Simulation summary

In experiments on unstrained BAs (F-43m), the thermal conductivity is 1000 W/(m K) and the thermal conductivity is 2400 W/(m K) (295 K, nanosecond TDTR with no transducer). In experiments on unstrained BAs (cubic, F-43m), the thermal conductivity is 1300 W/(m K). With PET-OMAD-S (machine-learned potential), we obtain for cubic BAs in F-43m (+1.2% biaxial strain in the (111) plane) a mean phonon thermal conductivity κ$_{ph}$ at a temperature of 300 K of 730.9 W/(m K), a lattice thermal conductivity perpendicular to the c axis at room temperature of 725.1 W/(m K), a κ$_{L}$,c(300 K) of 742.6 W/(m K) and an isotopically pure lattice thermal conductivity κ$_{pure}$ at room temperature, averaged over x, y and z of 796.0 W/(m K).
In the lab, Cl2Sr (Fm-3m) shows a thermal conductivity of 2.2074 W/(m K) (ceramic, 299.01 K, 99% dense, hot pressed with 3 vol% TiO2, corrected for radiation and TiO2, radial heat flow). Calculations on fluorite-type Cl$_{2}$Sr with PET-OMat-S (machine-learned potential) yield a mean phonon thermal conductivity κ$_{ph}$ at a temperature of 300 K of 1.977 W/(m K) and an isotopically pure lattice thermal conductivity κ$_{pure}$ at room temperature, averaged over x, y and z of 1.986 W/(m K).
With PET-MAD-S 1.6 (machine-learned potential), we obtain for zinc-blende BeS in F$\bar{4}$3m (+0.8% strain applied along the [111] axis) a mean phonon thermal conductivity κ$_{ph}$ at a temperature of 300 K of 151.4 W/(m K), a lattice thermal conductivity perpendicular to the c axis at room temperature of 152.4 W/(m K), a κ$_{L}$,c(300 K) of 149.5 W/(m K) and an isotopically pure lattice thermal conductivity κ$_{pure}$ at room temperature, averaged over x, y and z of 163.6 W/(m K).
In experiments on SiO2 (amorphous, vitreous silica), the thermal conductivity is 1.4 W/(m K) (298 K). In experiments on SiO2 (hexagonal), the thermal conductivity is 6.8 W/(m K) (in the basal plane, 298 K). In experiments on SiO2 (quartz, P3121), the thermal conductivity is 13 W/(m K) (single crystal, along c, 298 K). With DFT-PBEsol, we obtain for β-cristobalite SiO2 in I-42d (remark: doubtful) a mean phonon thermal conductivity κ$_{ph}$ at a temperature of 300 K of 12.31 W/(m K), a lattice thermal conductivity perpendicular to the c axis at room temperature of 12.83 W/(m K), a κ$_{L}$,c(300 K) of 11.26 W/(m K) and an isotopically pure lattice thermal conductivity κ$_{pure}$ at room temperature, averaged over x, y and z of 12.33 W/(m K).
In experiments on unstrained CoSbTi (F-43m), the thermal conductivity is 24 W/(m K) (polycrystal, 300 K, measured total), the thermal conductivity is 19 W/(m K) (polycrystal, 295 K) and the thermal conductivity is 12 W/(m K) (300 K). Calculations on half-Heusler CoSbTi (under biaxial strain of +1.2% in the (001) plane) with PET-OMAD-S (machine-learned potential) yield a mean phonon thermal conductivity κ$_{ph}$ at a temperature of 300 K of 17.04 W/(m K), a lattice thermal conductivity perpendicular to the c axis at room temperature of 16.79 W/(m K), a κ$_{L}$,c(300 K) of 17.55 W/(m K) and an isotopically pure lattice thermal conductivity κ$_{pure}$ at room temperature, averaged over x, y and z of 17.37 W/(m K).
With PET-MAD-S 1.6 (machine-learned potential), we obtain for hexagonal La$_{2}$O$_{3}$ (-1% strain applied along the [11$\bar{2}$0] axis) a mean phonon thermal conductivity κ$_{ph}$ at a temperature of 300 K of 3.044 W/(m K), a lattice thermal conductivity perpendicular to the c axis at room temperature of 3.227 W/(m K), a κ$_{L}$,c(300 K) of 2.679 W/(m K) and an isotopically pure lattice thermal conductivity κ$_{pure}$ at room temperature, averaged over x, y and z of 3.045 W/(m K).
In the lab, FeSi (P213) shows a thermal conductivity of 10.1 W/(m K) (293 K). Calculations on ε-FeSi with PET-MAD-S 1.6 (machine-learned potential) yield a mean phonon thermal conductivity κ$_{ph}$ at a temperature of 300 K of 17.10 W/(m K) and an isotopically pure lattice thermal conductivity κ$_{pure}$ at room temperature, averaged over x, y and z of 17.38 W/(m K).
Calculations on B3 BeSe (12 GPa) with DFT-PBEsol yield a mean phonon thermal conductivity κ$_{ph}$ at a temperature of 300 K of 143.4 W/(m K) and an isotopically pure lattice thermal conductivity κ$_{pure}$ at room temperature, averaged over x, y and z of 267.1 W/(m K).